Simulation summary

We ran DFT-HSE06 on 36H-silicon carbide in P3m1, no. 156 (biaxial ε∥ = +1%, (0001) plane) and found that its computed smallest direct gap is 3.925 eV. As measured, unstrained SiC (3C, F-43m) has a smallest direct gap of 5.8 eV (X5v-X1c critical point transition, assigned with band calculation, reflectivity).

We ran HSE06+D3 on ZrAs2O6F2 in P-3m1, no. 164 and found that its computed smallest direct gap is 5.874 eV.

When WZ indium arsenide ((10-10) in-plane biaxial strain of +1.6%, no out-of-plane cell relaxation) is calculated with DFT-HSE06, the computed smallest direct gap is 0.242 eV. When InAs (wurtzite, P63mc) is measured, the band gap is 0.48 eV (nanostructure, 10 K, polarized photocurrent spectroscopy).

When BaLaCuS2Se in Cmcm, no. 63 is calculated with TPSS, the computed smallest direct gap is 1.447 eV.

We ran r2SCAN0 on BaSrGeAs2 in P2_1, no. 4 and found that its computed smallest direct gap is 1.938 eV.

We ran DFT-r2SCAN on Mg4SiGeO8 in F-43m (+0.75% biaxial strain in the (001) plane) and found that its computed smallest direct gap is 4.691 eV.

When GaAl4B3N8 in P3m1, no. 156 is calculated with N12-SX, the computed smallest direct gap is 2.653 eV.

We ran DFT-HSE06 on Ga2Al4Sb3As3 in P3m1, no. 156 and found that its computed smallest direct gap is 0.945 eV.

We ran DFT-PBEsol on C (carbon) in C2/m, no. 12 (+0.5% strain applied along the [100] axis) and found that its computed smallest direct gap is 4.633 eV. Experimentally, unstrained C (Fd-3m) has a smallest direct gap of 7.3 eV (ultraviolet reflectance with Kramers-Kronig analysis).

We ran optB88-vdW on Ga5AlP2As4 in Pmm2 and found that its computed smallest direct gap is 0.963 eV.

We ran DFT-HSE06 on La2GeI2 in R-3m, no. 166 (pressure: 2 GPa) and found that its computed smallest direct gap is 0.652 eV.

When stillwellite-type lead borophosphate (pressure: 6 GPa) is calculated with DFT-HSE06, the computed smallest direct gap is 6.319 eV.

We ran M05 on high-temperature barium metasilicate and found that its computed smallest direct gap is 7.694 eV.

We ran WC on Cs2TaOI5 in I4mm, no. 107 and found that its computed smallest direct gap is 1.100 eV.

We ran DFT-HSE06 on Sr3HfMn2O9 in P-3m1, no. 164 and found that its computed smallest direct gap is 3.337 eV and its maximum atom-resolved spin moment is 2.879 Bohr magnetons.

When PbSnSSe in Pmm2, no. 25 is calculated with CAM-B3LYP, the computed smallest direct gap is 3.172 eV.